Simulation summary

We ran DFT-PBEsol on NbVB2 (P21/m) (P21/m order with 60% unlike pairs) and found that its calculated bandgap energy is 0.0 eV.
We ran DFT-HSE06 on Ni₃In (No. 194) (biaxially strained by +4.5% in the (0001) plane, cell otherwise fixed) and found that its calculated bandgap energy is 0.0 eV. In the lab, unstrained Ni3In (P63/mmc) shows a band gap of 0 eV (a metal, no gap).
When CoNi₇ (No. 225) is calculated with MVS, the calculated bandgap energy is 0.0 eV.
When Li8TeSe3O16 (P2) is calculated with evGW0@PBEsol, the calculated bandgap energy is 5.4 eV.